Computed values

Ge1 O2 Si1 Sr6 (No. 51), +2.4% isotropic strain within the (001) plane | DFT (PBE) (remark: doubtful: the gap is so narrow that the bands may be inverted) | average electron effective mass: 0.12 m_e
half-Heusler HfNiSi, +1.5% isotropic strain within the (001) plane | DFT-LDA (remark: doubtful) | average electron effective mass: 0.70 m_e
3R-molybdenum diselenide | rev-vdW-DF2 | average electron effective mass: 0.63 m_e; vs experimental value: MoSe2 (1H monolayer, P63/mmc): electron mass 0.8 m_e (monolayer, temperature dependence of Shubnikov-de Haas oscillation amplitude)
LiCu3O2 (R-3m) | DFT (PBEsol) (remark: doubtful) | average electron effective mass: 1.10 m_e
Ba2ZrTiO6 (P4/mmm), at 16 GPa | DFT (PBEsol) | average electron effective mass: 0.54 m_e
As3 O12 Rb1 Sn2 (No. 148) | PBEsol+D3 | average electron effective mass: 0.42 m_e
SeI2 (selenium diiodide) (No. 136) | rev-vdW-DF2 | average electron effective mass: 0.42 m_e
CuAu-ordered GaAlAs2 (No. 115), [100] axis strained uniaxially by -3% | DFT-LDA | average electron effective mass: 0.14 m_e
Al1 In1 N2 (No. 156), fixed GaAlN2 cell | DFT (PBEsol) | average electron effective mass: 0.21 m_e
Pb2ZrTiO6 (P4/mmm) | DFT (PBE) (remark: doubtful) | average electron effective mass: 0.79 m_e
Ga1 N8 Sc1 Y6 (No. 10), +2.4% isotropic strain within the (001) plane | DFT (PBEsol) (remark: doubtful: the gap is so narrow that the bands may be inverted) | average electron effective mass: 0.19 m_e
Cd1 Cl6 Cs2 Sn1 (No. 123) | DFT (PBE) | average electron effective mass: 0.37 m_e
MgZn5O6 (P3m1), +2% biaxial strain in the (0001) plane | PBE+D3 (remark: doubtful: the differences between the cells may be largely numerical noise or rounding) | average electron effective mass: 0.20 m_e
NaLaO2 (sodium lanthanum oxide) (No. 166) | AM05 | average electron effective mass: 0.45 m_e
Hf2ZrO6 (P-3m1), at 5 GPa | DFT (PBE) | average electron effective mass: 1.01 m_e
O10 Sb1 Ta3 (No. 25), [001] axis strained uniaxially by +2.4% | optB88-vdW | average electron effective mass: 0.65 m_e
Na2CoAlO4 (C2/m) | DFT (PBEsol) (remark: doubtful) | average electron effective mass: 1.70 m_e
Al1 Ga1 P2 (No. 160), +3% isotropic strain within the (11-20) plane | DFT (PBE) (remark: doubtful) | average electron effective mass: 0.36 m_e
Ba1 O6 Sr1 Zr2 (No. 123), +3% biaxial strain in (001), no Poisson relaxation | DFT (r2SCAN) | average electron effective mass: 0.55 m_e
Cd3Mg3S5Se (P3m1) | DFT (r2SCAN) | average electron effective mass: 0.24 m_e
orthorhombic tridymite (silica) (No. 20) | revPBE | average electron effective mass: 0.55 m_e; vs experimental value: SiO2 (amorphous): electron mass 0.5 m_e (film, tunnelling effective mass, thermally grown thin oxide, Fowler-Nordheim tunnelling)
Cs1 I5 Pb2 (No. 140) | DFT (PBE) (remark: doubtful) | average electron effective mass: 0.36 m_e
Ga3 O6 Sc1 (No. 8) | optB86b-vdW | average electron effective mass: 0.29 m_e
Pb3SSeTe (P3m1) | WC (remark: doubtful: the gap is so narrow that the bands may be inverted) | average electron effective mass: 0.11 m_e
hexagonal barium titanate, [0001] axis strained uniaxially by +1% | DFT (PBE) | average electron effective mass: 0.72 m_e; vs experimental value: unstrained BaTiO3 (P4mm): electron mass 6.5 m_e
Al3 Ga1 In2 N6 (No. 157) | DFT (r2SCAN) | average electron effective mass: 0.20 m_e
Bi1 Cs2 Cu1 F6 (No. 225) | PBEsol+D3(BJ) | average electron effective mass: 0.93 m_e
Ba2SrTi3O9 (P4mm), +1.2% biaxial strain in the (001) plane | DFT (PBEsol) | average electron effective mass: 0.58 m_e
CdHgZr2S6 (R32), +0.8% biaxial strain in the (0001) plane | DFT-LDA | average electron effective mass: 0.38 m_e
cubic perovskite lead metastannate | TPSS | average electron effective mass: 0.24 m_e
Cd2 Hg1 Mg2 Se5 (No. 160) | PBE+D3(BJ) | average electron effective mass: 0.07 m_e
KCrO2 (potassium chromite) (No. 12) | RPBE | average electron effective mass: 2.10 m_e